Calculated properties

r²SCAN gives monoclinic Rh4Ni3 in Cm a net spin moment of 0.63 Bohr magnetons per atom. PET-OMat-S (machine-learned potential) predicts that monoclinic Sc6Bi2SbS3 in C2/m has a lowest q = 0 optical phonon frequency ν_opt (minus sign if imaginary) of 65.37 1/cm. GGA-PBEsol predicts that triclinic La2AgAuO4 in P-1 (+2% uniaxial strain along [010]) has a volume per atom of 17.9 Å³/atom. r²SCAN predicts that Ta7Ni in Im-3m has a Hill-averaged Poisson ratio of 0.383, a v_L (polycrystal) of 4.107 km s⁻¹, a polycrystalline shear wave velocity of 1.789 km s⁻¹ and a Debye temperature (elastic) of 233.6 K. PET-OMat-S (machine-learned potential) predicts that orthorhombic NbW5Mo in Fmm2 (-1% biaxial strain in the (010) plane) has an E_strain of 4.676 meV/atom and an avg. in-plane stress (+ = tension) of -4.645 GPa. HSE predicts that cubic Laves phase UOs2 (remark: doubtful: it includes the strain energy of another functional's geometry) has a ΔH_f of -0.21 eV per atom. GGA-PBEsol predicts that tetragonal Pu3Ga in P4mm has a ΔH_f of -0.51 eV per atom. Experimentally, Pu3Ga (Pm-3m) has a formation enthalpy of -158.2 kJ/mol (solution calorimetry). DFT-LDA gives rhombohedral WPo3Se8 in R-3m (remark: doubtful: the average over energy may be far from the value at the Fermi level itself, and can even change the other way) a density of states within about 0.4 eV of the Fermi energy of 0.363 states/eV per atom. HSE06+D3(BJ) predicts that Cu4HfZrSe6 in Pm (+1.6% uniaxial strain along [010], other dimensions held) has a calculated band gap E_g of 1.23 eV. TASK predicts that orthorhombic WFeB2 in Pnma (+2% uniaxial strain along [001]) has a calculated band gap E_g of 0.00 eV. mTASK predicts that hexagonal Fe3InSn2 in P6/mmm has a net spin moment of 0.00 Bohr magnetons per atom. PET-OMAD-S (machine-learned potential) gives cubic Ti2Ir in Fd-3m (-1.2% biaxial strain in the (111) plane) an E_strain of 3.272 meV/atom and an avg. in-plane stress (+ = tension) of -2.735 GPa.